We ran DFT-r2SCAN on PtCu4 [I4/m] and found that its spin polarisation of the current, negative for the minority spin is 0.00 %, its lowest plasma frequency of any direction is 6.53 eV, its highest plasma frequency of any direction is 6.75 eV, its resistivity times mean free path is 9.5 10⁻¹⁶ Ω m², its resistivity times mean free path, along the best axis is 9.2 10⁻¹⁶ Ω m² and its resistivity times mean free path, along the worst axis is 10.0 10⁻¹⁶ Ω m².
When the (210) surface of PaRu3B [Pm-3m] is calculated with DFT-r2SCAN, the surface energy is 2.6 J/m2.
We ran HSE06+D3 on Bi2Se3 [C2/m] and found that its calculated least direct gap is 0.88 eV, its density is 7.53 g/cm³ and its energy above competing phases is 60 meV/atom. In experiments on Bi2Se3 (R-3m), the density is 7.7 g/cm³ (293 K). In experiments on Bi2Se3 (tetradymite, R-3m), the band gap is 0.27 eV (298 K).
When Ag2CdSnTe4 [I-4] (temperature: 600, carriers: electrons, doping: 19) is calculated with AMSET, without screening, in r²SCAN with spin-orbit coupling, the mobility of electrons at 600 K by AMSET is 635 cm²/(V s), the Seebeck coefficient with 10¹⁹ electrons per cm³ at 600 K by AMSET is -123 μV/K and the peak power factor with electrons at 600 K by AMSET is 6.2 μW/(cm K²).
We ran DFT-HSE06 on MgZnO2 [P4/nmm] and found that its calculated least direct gap is 4.79 eV. As measured, MgZnO2 (alloy, P63mc) has a band gap of 4.5 eV (film).
When TlCuHfTe3 [Pnma] is calculated with AMSET without the carriers' screening of phonons (r²SCAN's bands fitted to HSE06's, with spin-orbit coupling), the mobility of electrons at 600 K by AMSET is 17 cm²/(V s), the peak power factor with electrons at 600 K by AMSET is 25.0 μW/(cm K²), the Seebeck coefficient with 10¹⁹ electrons per cm³ at 600 K by AMSET is -464 μV/K, the peak figure of merit with electrons at 600 K for an assumed lattice is 0.97, the mobility of electrons at 600 K by AMSET along the second-best axis is 4 cm²/(V s) and the rate at which polar phonons scatter electrons in the pure crystal at 600 K is 199.7 per ps.
We ran r²SCAN+rVV10 on NaSc2HfO2N2 [R-3m] and found that its magnetic moment is 0.0 μB/atom.
When Be2SiO4 [R-3] (temperature: 300, mass of: Be, mass: 28.0) is calculated with Boltzmann equation in r²SCAN, with Be's mass set to 28, the share of the lattice thermal conductivity that is tunnelling between modes at 300 K by the Boltzmann equation in r2SCAN, with one element's mass changed is 3.04 %, the share of the heat-carrying phonons' scattering that is by four-phonon collisions at 300 K by the Boltzmann equation in r2SCAN, with one element's mass changed is 2.7 %, the free path beyond which half of the heat is carried at 300 K by the Boltzmann equation in r2SCAN, with one element's mass changed is 140.9 nm, the lattice thermal conductivity along a at 300 K by the Boltzmann equation in r2SCAN, with one element's mass changed is 36.72 W/(m K), the lattice thermal conductivity along b at 300 K by the Boltzmann equation in r2SCAN, with one element's mass changed is 36.72 W/(m K) and the lattice thermal conductivity along c at 300 K by the Boltzmann equation in r2SCAN, with one element's mass changed is 64.79 W/(m K).
When CaHf4TiCo4PtSb6 [P3m1] (temperature: 300) is calculated with DFT-HSE06 (remark: k-mesh untested), the lattice thermal conductivity in its best direction at 300 K by the Boltzmann equation in HSE06 is 8.25 W/(m K), the mean lattice thermal conductivity with one isotope of each element at 300 K by the Boltzmann equation in HSE06 is 6.37 W/(m K), the lattice thermal conductivity along a at 300 K by the Boltzmann equation in HSE06 is 8.25 W/(m K), the lattice thermal conductivity along b at 300 K by the Boltzmann equation in HSE06 is 8.25 W/(m K) and the lattice thermal conductivity along c at 300 K by the Boltzmann equation in HSE06 is 2.42 W/(m K).
When NiV2N3 [P63/mcm] is calculated with DFT-r2SCAN, the magnetic moment is 0.0 μB/atom.
We ran DFT-r2SCAN on TiV2Cu [P4/nmm] and found that its largest atomic moment is 1.40 μB, its magnetisation is 0.00 T, its size of the spin polarisation at Fermi level is 0.00 % and its lead of parallel spins over the best other order is -22 meV per magnetic atom.
When BiSbO2S [Cmc21] is calculated with DFT-r2SCAN, the volume is 17 Å³/atom.